Calculated properties

| formula | space group | system | experiment | theory | remark | result |
|---|---|---|---|---|---|---|
| 6R-TaSe₂ | - | - | TaSe2 (P63/mmc): volume = 21.75 Å³/atom (diffraction) | LDA | - | atomic volume 20 Å³ per atom |
| Sr₃MgFe₂O₉ | P3̄m1, trigonal | - | - | LAK | - | hole effective mass m_h* harmonically averaged over directions 1.249 m_0; maximum atom-resolved spin moment 2.611 Bohr magnetons |
| Ta2MoAl8Ni | P3m1 | - | - | EAM (force field) | without LO-TO splitting | highest-frequency Γ mode without LO–TO splitting 428 cm^-1 |
| Cs₂Rb₂KCuSb₂ | R3̄m, rhombohedral | -1% biaxial strain in the (10-10) plane | - | r²SCAN | - | atomic volume 41 Å³ per atom |
| LaY₂Lu₃O₉ | Cm, monoclinic | - | - | MACE-MPA-0 (machine-learned potential) | without LO-TO splitting | highest-frequency Γ mode without LO–TO splitting 590 cm^-1 |
| Cd₃S₂Te | P6₃mc, hexagonal | - | - | SevenNet-0 (machine-learned potential) | - | incompressibility 42 GPa |
| Ag3SnTe4 | Pmn21 | - | - | SevenNet-l3i5 (machine-learned potential) | - | incompressibility 36 GPa |
| YMoN₃ | Ama2, orthorhombic | - | - | PET-OMAD-S (machine-learned potential) | - | ΔH_f -1.0 eV atom⁻¹ |
| α-TeO2 | P41212 | -1% uniaxial strain along [001] | unstrained TeO2 (P41212): band gap = 3.58 eV (powder, 295 K, diffuse reflectance) | DD-r²SCANH | - | theoretical bandgap 4.7 eV |
| TiTa6Nb2 | P-3m1 | - | - | r²SCAN | - | atomic volume 18 Å³ per atom |
| Nb₃Au | P4/nmm, tetragonal | - | - | HSE12 | - | electronic density of states near the Fermi level (within about 0.2 eV) 0.627 states/eV per atom |
| B3 BeTe | - | -0.8% biaxial strain in the (111) plane | - | GFN1-xTB (tight binding) | - | ΔE vs. the undeformed cell 1.806 meV atom⁻¹; mean in-plane stress (negative in compression) -1.727 GPa |
| C₆H₅FN₂O₂ | P2₁/c, monoclinic | - | - | HSE06+D3 | - | theoretical bandgap 3.7 eV |
| SnTa₂Se₄ | C2/m, monoclinic | - | - | PET-OMat-S (machine-learned potential) | - | ΔH_f -0.7 eV atom⁻¹ |
| Cu2Sb-type MnAlGe | - | -2.25% biaxial strain in the (001) plane, other dimensions held | unstrained MnAlGe (Cu2Sb type, P4/nmm): saturation moment per atom = 0.567 μB | HSE06 | - | magnetic moment per atom 0.9 μB/atom |
| PbZrSe₃ | Pnma, orthorhombic | - | - | GLLB-SC | - | hole effective mass m_h* harmonically averaged over directions 0.919 m_0 |
| Ba₆Mn₂N₆O | R3̄, rhombohedral | - | - | r²SCAN | - | electronic density of states near the Fermi level (within about 0.4 eV) 0.283 states/eV per atom; spin polarisation of the electronic states near the Fermi level 93.09 %; maximum atom-resolved spin moment 0.575 Bohr magnetons |
| RhPd₃ | Pmmn, orthorhombic | on the lattice of RhNi3 | - | PBEsol | - | average distance from each atom to its closest neighbor 2.512 Å; average distance from the Pd site to its 12 nearest neighbors 2.521 Å |
| BaAl2ZrO6 | P21/c | +2.4% biaxial strain in the (001) plane, other dimensions held | - | HSE06@PBE | - | theoretical bandgap 5.6 eV |
| ordered RbK₀.₅Na₀.₅CuAs | Pm, monoclinic | - | - | HSE06 | - | theoretical bandgap 1.5 eV |
| NaLiZnTe₂ | P3m1, trigonal | -1.5% biaxial strain in the (0001) plane | - | PBEsol | - | hole effective mass m_h* harmonically averaged over directions 0.375 m_0; ΔE vs. the undeformed cell 2.859 meV atom⁻¹; mean in-plane stress (negative in compression) -1.116 GPa |
| Y4PtGa3 | Imm2 | at 2 GPa | - | PET-MAD-S 1.6 (machine-learned potential) | - | atomic volume 23 Å³ per atom |
| CrPtF₆ | P1̄, triclinic | spins alternating (100) planes | - | HISS | doubtful: it includes the strain energy of another functional's geometry | energy relative to the FM-initialized state -28.28 meV per Cr atom |
| La₂S₂HF | Pmma, orthorhombic | - | - | PBEsol | - | ΔE relative to the P6̄m2 configuration 6.266 meV atom⁻¹ |
| Zr2Ti3Ge4 | P21/c | at 4 GPa | - | r²SCAN | - | longest Ti bond length in the first coordination shell 3.234 Å; relative volume variation -2.639 % |
| Ba₂LiO₂F | R3̄m, rhombohedral | - | - | SevenNet-0 (machine-learned potential) | - | lowest optical phonon frequency at Γ (imaginary shown as negative) 34.39 cm^-1 |
| ordered In₀.₄Al₀.₆N | C2/m, monoclinic | +1% biaxial strain in the (001) plane | - | HSE06 | - | theoretical direct band gap 3.407 eV |
| Ag₆BiPS₆ | R3, rhombohedral | - | - | PBEsol+D3(BJ) | - | hole effective mass m_h* harmonically averaged over directions 0.428 m_0 |
| Sr5Ga5Pb | P-6m2 | - | - | PET-MAD-S 1.6 (machine-learned potential) | - | lowest optical phonon frequency at Γ (imaginary shown as negative) 49.85 cm^-1 |
| Ba2AcLaO4I2 | Pm | Amm2 order with 76% unlike pairs | - | MACE-MPA-0 (machine-learned potential) | - | atomic volume 28 Å³ per atom |
| N₂O | Pnma, orthorhombic | - | - | HSE06+D3 | doubtful: two programs disagree under rev-vdW-DF2 | lattice parameter a 6.099 Å |
| TaW₃Cu₂ | Cmmm, orthorhombic | - | - | r²SCAN | - | Θ_D (elastic) 306.3 K |